[r2SCAN+D3(BJ)] PtTe [R-3m], -0.8% biaxial strain in the (0001) plane: average volume per atom = 22.7 Å³ per atom; vs experiment: unstrained PtTe (R-3m): volume = 22.65 Å³/atom (diffraction)
[LDA] tetragonal Mg2SeTe [No. 123]: average volume per atom = 22.5 Å³ per atom
[HSE06] cubic Cu7Si [No. 225]: average volume per atom = 11.9 Å³ per atom
[HSE06] Ta3AuZn2 [P4/mmm]: average volume per atom = 16.4 Å³ per atom
[mBEEF] Ga2Al4P3As3 [P3m1]: average volume per atom = 21.6 Å³ per atom
[r2SCAN+SOC] Ti2Au2InGa3 [Fmmm]: average volume per atom = 16.7 Å³ per atom
[PBEsol] rhombohedral BeZnTe2 [No. 160]: average volume per atom = 25.0 Å³ per atom
[N12] monoclinic Ir2SbAsSe2 [No. 4]: average volume per atom = 18.4 Å³ per atom
[PBEsol] tetragonal YZnSi [No. 109]: average volume per atom = 19.1 Å³ per atom
[PBEsol] tetragonal Ca6MgCd3Ga2 [No. 107]: average volume per atom = 26.1 Å³ per atom
[PBEsol] hexagonal HfNiAs [No. 194]: average volume per atom = 15.3 Å³ per atom
[rev-vdW-DF2] CdI2-type hafnium disulfide, biaxial ε∥ = +1.5%, (0001) plane: average volume per atom = 22.5 Å³ per atom
[rigid-ion Morse (force field)] monoclinic Mg3ZnO4 [No. 12], biaxial ε∥ = +1.5%, (100) plane: average volume per atom = 9.6 Å³ per atom
[HSE06+D3(BJ)] In2Ga2SSe3 [Pm]: average volume per atom = 25.0 Å³ per atom
[BEEF-vdW] tetragonal Cu2ZnGeTe4 [No. 82], biaxial ε∥ = +0.5%, (110) plane: average volume per atom = 29.1 Å³ per atom
[OFR2] Ti2Ta3 [C2/m]: average volume per atom = 17.4 Å³ per atom
[HSE06] monoclinic SrZnWO5 [No. 15]: average volume per atom = 13.7 Å³ per atom
[SevenNet-0 (machine-learned potential)] trigonal CsKPbF6 [No. 156], biaxial ε∥ = -2%, (0001) plane: average volume per atom = 19.4 Å³ per atom
[LDA] monoclinic Ge7C [No. 8]: average volume per atom = 18.9 Å³ per atom
[LDA] orthorhombic Zn3TeS2 [No. 24]: average volume per atom = 19.4 Å³ per atom
[vdW-DF2] cubic CaPdAg4 [No. 216]: average volume per atom = 21.7 Å³ per atom
[PET-MAD-S 1.6 (machine-learned potential)] delafossite copper aluminum oxide [No. 166], biaxial ε∥ = -1%, (11-20) plane: average volume per atom = 9.8 Å³ per atom; vs experiment: unstrained CuAlO2 (R-3m): volume = 10.04 Å³/atom (diffraction)
[rVV10] monoclinic HfZrSnS6 [No. 8], biaxial ε∥ = +1%, (001) plane: average volume per atom = 23.7 Å³ per atom
[BLYP] monoclinic Cu5Ge [No. 12]: average volume per atom = 13.2 Å³ per atom
[MACE-MPA-0+D3(BJ) (machine-learned potential)] rhombohedral In2Al5P3As4 [No. 160]: average volume per atom = 23.2 Å³ per atom
[PBEsol] MgSe [R3m]: average volume per atom = 26.2 Å³ per atom
[WC] tetragonal CsF2 [No. 139]: average volume per atom = 20.6 Å³ per atom
[HSE06] hexagonal GeCu3 [No. 194]: average volume per atom = 12.8 Å³ per atom
[N12-SX] cubic CsPN2 [No. 227]: average volume per atom = 13.6 Å³ per atom
[r2SCAN] tetragonal SbSeO [No. 139]: average volume per atom = 19.2 Å³ per atom
[r2SCAN] Ba2C2Te [C2/m]: average volume per atom = 31.4 Å³ per atom
[PET-MAD-S 1.6+D3(BJ) (machine-learned potential)] greenockite (cadmium sulfide): average volume per atom = 25.0 Å³ per atom; vs experiment: volume = 25.12 Å³/atom (diffraction)